Simulation summary

GFN1-xTB (tight binding) gives Si2 Sn1 (#156) an atomic volume of 25.2 Å³/atom.
GFN1-xTB (tight binding) gives As1 B5 N3 P1 (#44) (at a pressure of 4 GPa) an atomic volume of 8.3 Å³/atom.
DFT (LDA) gives 1T-titanium diselenide (under uniaxial strain of +3.6% in the [112̄0] direction) an atomic volume of 20.1 Å³/atom. In experiments on unstrained TiSe2 (P-3m1), the volume is 21.60 Å³/atom (diffraction).
DFT-HSE06 predicts that I1 K2 O6 Y1 (#225) ((001)-plane biaxial strain: +2%) has an atomic volume of 14.3 Å³/atom.
TM gives Al2Ga2SnAs2Se (C2) an atomic volume of 24.5 Å³/atom.
rVV10 gives Pt2 S3 Se3 Zr1 (#156) an atomic volume of 21.7 Å³/atom.
PET-OMat-S+D3(BJ) (machine-learned potential) predicts that Bi1 O5 V1 (#15) ((001)-plane biaxial strain: +0.75%) has an atomic volume of 16.1 Å³/atom.
PET-OMat-S (machine-learned potential) predicts that Sn2Ge3Si3 (Cm) has an atomic volume of 25.2 Å³/atom.
MACE-MPA-0 (machine-learned potential) predicts that Ba1 La1 O6 Ru1 Sr1 (#146) (under uniaxial strain of +3% in the [112̄0] direction) (remark: not the ground state) has an atomic volume of 15.8 Å³/atom.
DFT-HSE06 gives In4 N1 P2 Sb1 (#115) an atomic volume of 24.6 Å³/atom.
PET-OMat-S (machine-learned potential) predicts that delafossite PdCoO₂ has an atomic volume of 10.5 Å³/atom.
PET-OMat-S (machine-learned potential) predicts that Cd2 Hg2 S5 Zn1 (#44) has an atomic volume of 25.2 Å³/atom.
rev-vdW-DF2 gives strontium hexafluoroplumbate (#149) an atomic volume of 18.4 Å³/atom. Measurements on SrPbF6 (P42/mmc) find a volume of 15.20 Å³/atom (diffraction).
DFT-r2SCAN predicts that Au2 Cu1 Sb1 Se4 (#121) (at a pressure of 0.5 GPa) has an atomic volume of 25.3 Å³/atom.
DFT-PBEsol gives ordered Mg₀.₂₅Zn₀.₇₅Te (#215) ((110)-plane biaxial strain: -3%) an atomic volume of 28.2 Å³/atom.
r²SCAN-L predicts that Co2 Nb1 Si2 (#69) has an atomic volume of 12.7 Å³/atom.